First-principles data

Experimentally, unstrained CoSi (P213) has a highest zone-centre phonon of 420 cm⁻¹ (single crystal, infrared reflectivity). Calculations on FeSi-type cobalt monosilicide (under +1.5% shear between [001] and [110]) with GFN1-xTB (tight binding) (remark: without LO-TO splitting) yield a highest zone-center phonon frequency of 415 cm-1.
Calculations on BaSrAs in Imm2 with MACE-MPA-0 (machine-learned potential) yield a bulk modulus of 26 GPa.
When TiO2 (anatase, I41/amd) is measured, the electron mass is 1 m_e (approximate). With PBEsol+U, we obtain for TiO2 (titanium dioxide) in P4_2/nmc a mean electron effective mass of 0.85 m_e.
With PBEsol, we obtain for Br2Lu in Fm-3m a volume of 26.1 Å³/atom.